Computed values

Q: What does DFT-r2SCAN give for Li<sub>4</sub>Ge in I4/m, #87?
A: The atomic volume is 15.7 Å^3/atom.

Q: What does DFT-HSE06 give for LiLu3O5 in P-3?
A: The atomic volume is 12.9 Å^3/atom.

Q: What does DFT-PBEsol give for U<sub>3</sub>NbSb<sub>5</sub> in P6<sub>3</sub>/mcm, #193?
A: The atomic volume is 23.4 Å^3/atom.

Experimentally, CdSe2O5 (C2/c) has a volume of 14.89 Å³/atom (298 K, diffraction).
Task: estimate the r2SCAN+rVV10 result for CdSe2O5 in C2/c.
Answer: atomic volume 14.7 Å^3/atom

Task: estimate the DFT-PBE result for Ti<sub>3</sub>In in Pm-3m, #221.
Answer: atomic volume 18.1 Å^3/atom

As measured, Li2MgSiO4 (P21/c) has a volume of 10.51 Å³/atom (diffraction).
Q: What does DFT-r2SCAN give for lithium magnesium orthosilicate in I-4, #82?
A: The atomic volume is 10.3 Å^3/atom.

Measurements on K3ZnH5 (I4/mcm) find a volume of 17.83 Å³/atom (diffraction).
Q: What does DFT-PBE give for K3ZnH5 in I4/mcm?
A: The atomic volume is 17.9 Å^3/atom.

Task: estimate the DFT-PBE result for Ca2PH in R-3m.
Answer: atomic volume 22.2 Å^3/atom

Q: What does DFT-r2SCAN give for Tl<sub>2</sub>AgAuTe<sub>4</sub> in I-4, #82?
A: The atomic volume is 35.0 Å^3/atom.

As measured, NdBi2O4Cl (P4/mmm) has a volume of 17.16 Å³/atom (diffraction).
Q: What does DFT-PBE give for NdBi<sub>2</sub>O<sub>4</sub>Cl in P4/mmm, #123?
A: The atomic volume is 18.1 Å^3/atom.

Task: estimate the DFT-r2SCAN result for ZnBeS<sub>2</sub> in R3m, #160.
Answer: atomic volume 17.0 Å^3/atom

Task: estimate the DFT-r2SCAN result for Na<sub>2</sub>AgPbF<sub>8</sub> in P4, #75.
Answer: atomic volume 13.0 Å^3/atom

In experiments on Na2C2 (I41/acd), the volume is 17.13 Å³/atom (diffraction).
Task: estimate the DFT-r2SCAN result for disodium acetylide in I4<sub>1</sub>/acd, #142.
Answer: atomic volume 17.7 Å^3/atom

Task: estimate the r2SCAN+rVV10 result for KCu<sub>2</sub>S<sub>2</sub> in I4/mmm, #139.
Answer: atomic volume 18.7 Å^3/atom

Task: estimate the DFT-r2SCAN result for MnNiRhSn in F-43m.
Answer: atomic volume 14.7 Å^3/atom

Q: What does r2SCAN+U give for Cs<sub>2</sub>Co<sub>2</sub>O<sub>5</sub> in C2/m, #12?
A: The atomic volume is 23.3 Å^3/atom.

Task: estimate the DFT-r2SCAN result for Sc<sub>7</sub>Tl<sub>3</sub> in Immm, #71.
Answer: atomic volume 23.2 Å^3/atom

Q: What does r2SCAN+U give for Nd<sub>5</sub>Fe<sub>2</sub>O<sub>12</sub> in C2, #5?
A: The atomic volume is 14.1 Å^3/atom.

Q: What does r2SCAN+D4 give for (H<sub>3</sub>O)Cl in R3m, #160?
A: The atomic volume is 11.2 Å^3/atom.

Task: estimate the r2SCAN+rVV10 result for orthorhombic yttrium nickelate.
Answer: atomic volume 10.4 Å^3/atom

Q: What does DFT-PBE give for CsCl-type CaHg in Pm-3m, #221?
A: The atomic volume is 27.4 Å^3/atom.

Task: estimate the DFT-r2SCAN result for Hf<sub>6</sub>Zr<sub>2</sub>C in Fm-3m, #225.
Answer: atomic volume 20.6 Å^3/atom

Q: What does DFT-r2SCAN give for CsBe2GeAs3 in Ama2?
A: The atomic volume is 21.7 Å^3/atom.

Experiment gives Cr2WO6 (P42/mnm) a volume of 10.28 Å³/atom (diffraction).
Task: estimate the DFT-PBE result for trirutile Cr<sub>2</sub>WO<sub>6</sub>.
Answer: atomic volume 10.5 Å^3/atom

Q: What does DFT-r2SCAN give for BiUTaO<sub>6</sub> in Pc, #7?
A: The atomic volume is 13.6 Å^3/atom.

Task: estimate the DFT-r2SCAN result for BaRuH<sub>8</sub> in P4/nnc, #126.
Answer: atomic volume 10.4 Å^3/atom

In experiments on K2NiFe(CN)6 (Fm-3m), the volume is 15.44 Å³/atom (diffraction).
Task: estimate the DFT-r2SCAN result for Prussian blue analogue K<sub>2</sub>NiFe(CN)<sub>6</sub>.
Answer: atomic volume 16.4 Å^3/atom

Q: What does r2SCAN+U give for NaLaCrOsO6 in P21?
A: The atomic volume is 11.6 Å^3/atom.

Task: estimate the DFT-PBE result for BaZnS2 in Pnma.
Answer: atomic volume 25.3 Å^3/atom

Q: What does DFT-r2SCAN give for Th<sub>2</sub>NiC<sub>2</sub> in I4/mmm, #139?
A: The atomic volume is 17.5 Å^3/atom.

Task: estimate the r2SCAN+rVV10 result for Ca<sub>4</sub>Se<sub>3</sub>Cl<sub>2</sub> in C2/m, #12.
Answer: atomic volume 27.6 Å^3/atom

Task: estimate the DFT-r2SCAN result for Li<sub>3</sub>Al<sub>3</sub>Sb<sub>2</sub>As<sub>2</sub> in F-43m, #216.
Answer: atomic volume 22.1 Å^3/atom